Computed values

formula & space group & experiment & method & remark & result \\
\hline
triclinic NiV2O6 & - & - & r2SCAN+DMFT at 600 K, paramagnetic & - & max. local √⟨m_z²⟩ (DMFT) 1.87 μ_B; maximum single-axis long-lived local moment of the paramagnetic phase from DMFT 1.81 μ_B; paramagnetic DFT+DMFT gap 2.6 eV \\
GdNiO3 & Pnma & - & r2SCAN+DMFT at 600 K, paramagnetic & - & max. local √⟨m_z²⟩ (DMFT) 1.36 μ_B; maximum single-axis long-lived local moment of the paramagnetic phase from DMFT 0.60 μ_B; paramagnetic DFT+DMFT gap 0.0 eV \\
Cr2F5 & C2/c, monoclinic & - & r2SCAN+DMFT at 600 K, paramagnetic & - & max. local √⟨m_z²⟩ (DMFT) 3.96 μ_B; maximum single-axis long-lived local moment of the paramagnetic phase from DMFT 3.93 μ_B; paramagnetic DFT+DMFT gap 3.8 eV \\
MgNi4O8 & R-3m, rhombohedral & - & r2SCAN+DMFT at 600 K, paramagnetic & - & max. local √⟨m_z²⟩ (DMFT) 1.87 μ_B; maximum single-axis long-lived local moment of the paramagnetic phase from DMFT 1.83 μ_B \\
TbCu(SO4)(OH)3 & Pnma & - & PBEsol+DMFT at 600 K, paramagnetic & 4f moments left out & max. local √⟨m_z²⟩ (DMFT) 0.96 μ_B; DMFT persistent local moment 0.90 μ_B \\
CoTiO3 & R-3 & - & r2SCAN+DMFT at 600 K, paramagnetic & - & max. local √⟨m_z²⟩ (DMFT) 2.87 μ_B; maximum single-axis long-lived local moment of the paramagnetic phase from DMFT 2.84 μ_B \\
Ni5(SeO3)4Br2 & P-1 & - & PBEsol+DMFT at 600 K, paramagnetic & - & max. local √⟨m_z²⟩ (DMFT) 1.92 μ_B; maximum single-axis long-lived local moment of the paramagnetic phase from DMFT 1.89 μ_B; paramagnetic DFT+DMFT gap 4.5 eV \\
ZnMn3O7 & R-3, rhombohedral & - & PBEsol+DMFT at 600 K, paramagnetic & - & max. local √⟨m_z²⟩ (DMFT) 3.14 μ_B; maximum single-axis long-lived local moment of the paramagnetic phase from DMFT 2.93 μ_B; paramagnetic DMFT band gap 2.1 eV \\
VMoO5 & P4/n, tetragonal & band gap = 1.6 eV (photoacoustic spectroscopy) & PBEsol+DMFT at 600 K, paramagnetic & - & max. local √⟨m_z²⟩ (DMFT) 1.61 μ_B; maximum single-axis long-lived local moment of the paramagnetic phase from DMFT 0.95 μ_B; paramagnetic DFT+DMFT gap 0.8 eV \\
BaNi3V2O8(OH)2 & R-3m & - & r2SCAN+DMFT at 600 K, paramagnetic & - & max. local √⟨m_z²⟩ (DMFT) 1.89 μ_B; maximum single-axis long-lived local moment of the paramagnetic phase from DMFT 1.85 μ_B; paramagnetic DFT+DMFT gap 3.35 eV \\
Na4Mn2O5 & Fddd, orthorhombic & - & PBEsol+DMFT at 600 K, paramagnetic & - & max. local √⟨m_z²⟩ (DMFT) 3.94 μ_B; maximum single-axis long-lived local moment of the paramagnetic phase from DMFT 3.85 μ_B; paramagnetic DMFT band gap 1.7 eV \\
NaV4O8 & Cm, monoclinic & - & r2SCAN+DMFT at 600 K, paramagnetic & - & max. local √⟨m_z²⟩ (DMFT) 2.17 μ_B; maximum single-axis long-lived local moment of the paramagnetic phase from DMFT 1.92 μ_B \\
Cu3Mo2O9 & P-1, triclinic & - & r2SCAN+DMFT at 600 K, paramagnetic & - & max. local √⟨m_z²⟩ (DMFT) 0.93 μ_B; maximum single-axis long-lived local moment of the paramagnetic phase from DMFT 0.83 μ_B \\
Ca2CrNbO6 & P21/c, monoclinic & - & r2SCAN+DMFT at 600 K, paramagnetic & - & max. local √⟨m_z²⟩ (DMFT) 3.02 μ_B; maximum single-axis long-lived local moment of the paramagnetic phase from DMFT 2.88 μ_B; paramagnetic DFT+DMFT gap 2.84 eV \\
Sr4RuNbO8 & Cmmm, orthorhombic & - & PBEsol+DMFT at 600 K, paramagnetic & - & max. local √⟨m_z²⟩ (DMFT) 1.39 μ_B; maximum single-axis long-lived local moment of the paramagnetic phase from DMFT 0.89 μ_B; paramagnetic DMFT band gap 0.6 eV \\
GdVO3 & Pnma, orthorhombic & - & PBEsol+DMFT at 600 K, paramagnetic & - & max. local √⟨m_z²⟩ (DMFT) 2.14 μ_B; maximum single-axis long-lived local moment of the paramagnetic phase from DMFT 1.92 μ_B; paramagnetic DFT+DMFT gap 0.97 eV \\
Li2FeTi3O8 & R3m & - & r2SCAN+DMFT at 600 K, paramagnetic & - & max. local √⟨m_z²⟩ (DMFT) 3.83 μ_B; maximum single-axis long-lived local moment of the paramagnetic phase from DMFT 3.80 μ_B; paramagnetic DMFT band gap 1.7 eV \\
NbMoO4 & Cmmm, orthorhombic & - & PBEsol+DMFT at 600 K, paramagnetic & - & max. local √⟨m_z²⟩ (DMFT) 2.84 μ_B; maximum single-axis long-lived local moment of the paramagnetic phase from DMFT 2.64 μ_B; paramagnetic DMFT band gap 0.5 eV \\
Ca2MnO4 & I4/mmm, tetragonal & - & PBEsol+DMFT at 600 K, paramagnetic & - & max. local √⟨m_z²⟩ (DMFT) 3.10 μ_B; maximum single-axis long-lived local moment of the paramagnetic phase from DMFT 2.89 μ_B; paramagnetic DMFT band gap 1.6 eV \\
Gd3CuO6 & P-1, triclinic & - & PBEsol+DMFT at 600 K, paramagnetic & - & max. local √⟨m_z²⟩ (DMFT) 0.80 μ_B; maximum single-axis long-lived local moment of the paramagnetic phase from DMFT 0.02 μ_B; paramagnetic DFT+DMFT gap 1.26 eV \\
MgV8O20 & Pm, monoclinic & - & PBEsol+DMFT at 600 K, paramagnetic & - & max. local √⟨m_z²⟩ (DMFT) 1.68 μ_B; maximum single-axis long-lived local moment of the paramagnetic phase from DMFT 1.01 μ_B \\
MnSb2O6 & P321, trigonal & MnSb2O6 (P321): band gap = 1.78 eV (nanostructure, photoacoustic spectroscopy) & PBEsol+DMFT at 600 K, paramagnetic & - & max. local √⟨m_z²⟩ (DMFT) 4.87 μ_B; maximum single-axis long-lived local moment of the paramagnetic phase from DMFT 4.86 μ_B; paramagnetic DFT+DMFT gap 2.03 eV \\
SrFeTi(PO4)3 & R3c, rhombohedral & - & PBEsol+DMFT at 600 K, paramagnetic & - & max. local √⟨m_z²⟩ (DMFT) 4.74 μ_B; maximum single-axis long-lived local moment of the paramagnetic phase from DMFT 4.70 μ_B; paramagnetic DFT+DMFT gap 2.0 eV \\